Simulation summary

G0W0 from HSE06 gives marcasite-type RuP2 (structure relaxed at the r²SCAN level) a calculated bandgap of 1.12 eV. In the lab, RuP2 (Pnnm) shows an optical gap of 1.0 eV (298 K, approximate, sintered sample, diffuse reflectance).

DFT (r2SCAN) predicts that olivine NiLiPO4 (remark: in its own antiferromagnetic order) has a net magnetic moment μ of 0.00 μB per atom.

PBE+D3 gives Cu2ZnSnSe4 (space group I-42m) a calculated bandgap of 0.00 eV. In experiments on Cu2ZnSnSe4 (kesterite, I-4), the band gap is 1.0 eV (approximate value).

RPBE gives 3R-ZrCl2 (space group No. 160) (remark: it relaxed far from the starting structure) a unit-cell edge length a of 3.450 angstrom and a c-axis lattice parameter of 24.070 angstrom. Experimentally, it has a = 3.382, c = 19.378 Å (3-layer polytype, single crystal, single-crystal X-ray diffraction).

DFT (r2SCAN) gives euclase (BeAlSiO5H) (based on the r²SCAN-rVV10 crystal structure) a high-frequency dielectric constant ε∞ of 2.74.

DFT (r2SCAN) predicts that rock salt PbSe has a unit-cell edge length a of 6.177 angstrom. Measurements on it find a = 6.124 Å (halite, 298 K).

r2SCAN+rVV10 predicts that Ba3NiSb2O9 (space group P63mc) (remark: in its own antiferromagnetic order) has a net magnetic moment μ of 0.00 μB per atom.

vdW-DF2 predicts that h-MnLuO3 (space group No. 185) has a spin magnetic moment μS on the manganese atom of 3.08 Bohr magnetons. In experiments on MnLuO3 (P63cm), the ordered moment is 3.7 μB (hexagonal, for Mn, 4.2 K).

B3LYP gives Ta2CoO6 (space group No. 136) a unit-cell edge length a of 4.786 angstrom and a c-axis lattice parameter of 9.223 angstrom. In experiments on Ta2CoO6 (P42/mnm), a = 4.736, c = 9.171 Å (trirutile).

G0W0 and the Bethe-Salpeter equation, for the lowest exciton, which may be dark or indirect gives Cd12Ge17B8O58 (space group No. 81) (structure relaxed at the r²SCAN level) (remark: estimated for the indirect exciton, with the direct one at 4.38 eV) a calculated Eg^opt of 4.20 eV. Measurements on Cd12Ge17B8O58 (phase not stated) find a band gap of 4.27 eV (powder).

rVV10 predicts that ZrSiO4 (space group No. 141) has an aggregate shear modulus of 98.1 GPa, an aggregate Young's modulus of 254 GPa, an orientation-averaged Poisson's ratio of 0.296, an elastic modulus C11 of 388 GPa, an elastic modulus C12 of 60.0 GPa and an elastic modulus C13 of 141 GPa. Experiment gives it a shear modulus of 109 GPa (zircon, single crystal, 298 K, isotropic average, nonmetamict), a Young's modulus of 206 GPa (zircon), a Poisson's ratio of 0.25 (zircon, 298 K), a C11 of 426.8 GPa (single crystal, 295 K, adiabatic), a C12 of 69.7 GPa (zircon, single crystal, 298 K, nonmetamict) and a C13 of 149.5 GPa (ultrasonic pulse superposition and phase comparison).

vdW-DF2 predicts that SnGa4Ba4Se12 (space group No. 114) has a unit-cell edge length a of 14.238 angstrom and a c-axis lattice parameter of 6.709 angstrom. Measurements on it find a = 13.607, c = 6.51 Å (tetragonal).

r2SCAN+D4 predicts that HgIn2Te4 (space group I-42m) has a V/N of 35.3 Å³/atom. Experiment gives HgIn2Te4 (I-4) a volume of 33.81 Å³/atom (diffraction).

RPBE predicts that Mo3Mn2O8 (space group No. 186) has a calculated minimum vertical gap between the valence and conduction bands of 0.99 eV.

hybrid DFT (HSE06) predicts that Sb2O5 (space group C2/c) has a calculated bandgap of 2.44 eV. Experimentally, Sb2O5 (phase not stated) has a band gap of 3.0 eV (anodic passive film on the metal).

HSE06, corrected for spin-orbit coupling predicts that zincospiroffite (Zn2Te3O8) has a calculated bandgap of 4.80 eV. Measurements on it find a band gap of 3.75 eV (single crystal, optical absorption).

BEEF-vdW predicts that columbite-type Nb2NiO6 has an enthalpy of formation of -2.24 eV per atom.

DFT (LDA) predicts that 1T-ZrSe2 has a unit-cell edge length a of 3.694 angstrom and a c-axis lattice parameter of 5.954 angstrom. As measured, it has a = 3.77, c = 6.14 Å (CdI2 type).

DFT-PBEsol predicts that wurtzite GaN (space group P63mc) has an aggregate shear modulus of 107 GPa, an aggregate Young's modulus of 271 GPa, an orientation-averaged Poisson's ratio of 0.261, an elastic modulus C11 of 345 GPa, an elastic modulus C12 of 128 GPa and an elastic modulus C13 of 93.0 GPa. In the lab, it shows a shear modulus of 121 GPa (wurtzite, single crystal, indentation), a Young's modulus of 294 GPa, a Poisson's ratio of 0.23 (biaxial strain, survey of literature data, x-ray lattice strain), a C11 of 390 GPa (298 K), a C12 of 145 GPa (single crystal, 300 K) and a C13 of 106 GPa (single crystal, 300 K).

DFT-PBE predicts that Ag2KSbS4 (space group No. 121) has a unit-cell edge length a of 6.789 angstrom and a c-axis lattice parameter of 9.237 angstrom. In experiments on it, a = 6.886, c = 8.438 Å (crystal structure determination).

PBE+D3 gives TmFeO3 (space group Pnma) (remark: 4f moments left out) a spin magnetic moment μS on the iron atom of 3.49 Bohr magnetons.

B3LYP gives TlAsSe2 (space group No. 14) (remark: it relaxed far from the starting structure) an enthalpy of formation of -0.30 eV per atom.

PET-MAD, Reuss's bound at 300 K, on a structure that the potential relaxed and DFT didn't gives rock-salt NaCl (space group Fm-3m) a bulk modulus of 24 GPa. Measurements on it find a bulk modulus of 24 GPa (rock salt).

BLYP gives Pb2Pd (space group No. 140) a longitudinal sound speed of 2.39 km s⁻¹, a shear sound velocity of 0.880 km s⁻¹ and a Debye temperature θD of 97.6 K. As measured, Pb2Pd (I4/mcm) has a Debye temperature of 152 K (calorimetric, low-temperature specific heat).